First-principles data

Formula & Symmetry & System & Functional & Remark & Calculated band gap [eV] & measured \\
\hline
monoclinic Hf1 O8 Zr3 & No. 12 & external pressure of 16 GPa & DFT (LDA) & - & 3.55 & - \\
cubic titanium(IV) carbide & No. 216 & lattice parameters set to SnC values & DFT-PBEsol & - & 0.57 & - \\
calomel (mercury monochloride) & - & +2% equibiaxial strain in (100) & HSE06@PBE & - & 3.19 & unstrained HgCl (I4/mmm): band gap = 3.5 eV \\
trigonal As2 In3 P1 & No. 156 & -1% uniaxial strain parallel to [0001] & DFT-HSE06 & - & 0.26 & unstrained As2 In3 P1 (alloy, F-43m): band gap = 0.7 eV (0 K, transmission edge and photoluminescence) \\
triclinic Ga2 Ge4 O11 & No. 2 & - & PBE0@PBE & - & 4.63 & - \\
trigonal As1 Ga2 P1 & No. 156 & - & DFT-PBE & - & 0.70 & As1 Ga2 P1 (alloy, F-43m): band gap = 2.0 eV (300 K) \\
CsCu2Br3 & Cmcm & - & GLLB-SC & - & 4.21 & optical gap = 3.89 eV (powder, photoluminescence excitation peak at room temperature) \\
monoclinic Al6 Hf1 O12 Sr1 & No. 5 & +0.75% equibiaxial strain in (001) & HSE06@PBE & - & 5.14 & - \\
trigonal C1 N2 Nb2 Zr1 & No. 156 & - & r²SCAN+rVV10 & - & 0.00 & - \\
monoclinic C6 Hf2 Nb1 Ta3 & No. 8 & - & RPBE & - & 0.00 & - \\
tetragonal PbTiO3 & P4mm & - & PBE0 & - & 3.94 & - \\
rhombohedral zirconium orthogermanate & No. 166 & under +1.2% shear between [1-100] and [0001] & HSE06@PBE & - & 6.27 & - \\
alpha-molybdenum(IV) telluride & - & - & GLLB-SC & - & 1.15 & band gap = 1.0 eV (indirect, bulk) \\
monoclinic Nb1 O5 Ta1 & No. 12 & - & DFT-r2SCAN & - & 2.28 & - \\
CdZnBr4 & - & sheet & PBE+D3 & - & 3.28 & - \\
tetragonal Au2 Ca1 O4 & No. 88 & - & HSE06@PBE & - & 3.21 & - \\
Bi1 S1 Sb1 Te2 & - & 2D sheet & DFT-PBE & - & 0.85 & - \\
MgSnO2 & P4mm & on the lattice of CdSnO2 & DFT (LDA) & - & 1.20 & - \\
monoclinic O10 Sb1 Ta3 & No. 6 & - & PBE0@PBE & - & 4.03 & - \\
rocksalt potassium fluoride & - & - & DFT-PBEsol & - & 6.14 & band gap = 11.0 eV \\
orthorhombic Al1 Ga1 N2 & No. 31 & -1.2% uniaxial strain parallel to [100] & WC & - & 2.75 & - \\
2H-copper indium oxide & No. 194 & - & HSEsol & - & 1.65 & - \\
antifluorite Rb2S & Fm-3m & - & HSE03 & - & 2.81 & - \\
MnO2 & Pnnm & - & PBE+D3(BJ) & not the ground state & 0.18 & MnO2 (β): band gap = 0.26 eV (thermal gap from intrinsic conduction, intrinsic conductivity vs temperature) \\
hexagonal Cd1 Te4 Zn3 & No. 186 & - & HSE06@PBE & - & 1.98 & - \\
monoclinic Ge2 Si2 Ti3 V1 & No. 6 & (010) biaxial strain, ε_∥ = +2.4%, ε_⊥ = 0 & DFT-r2SCAN & - & 0.00 & - \\
trigonal Fe3 Ge1 Mn6 Si2 & No. 164 & - & AM05 & - & 0.00 & - \\
rhombohedral Ba4 Hf1 O6 & No. 167 & - & PBE0@PBE & - & 5.39 & - \\
D022 titanium trialuminide & - & external pressure of 4.5 GPa & DFT-PBEsol & - & 0.00 & TiAl3 (phase not stated) at ambient pressure: band gap = 0 eV (metallic, no gap) \\
rhombohedral B2 O7 Sc2 Sr1 & No. 155 & - & DFT-HSE06 & - & 6.01 & - \\
cubic zirconium(IV) oxide & - & external pressure of 6 GPa & HSE06@PBE & - & 5.40 & ZrO2 (cubic fluorite, Fm-3m) at ambient pressure: band gap = 5.8 eV (indirect) \\
BaPbHf2O6 & P4/mmm & - & PBE0@PBE & - & 5.47 & - \\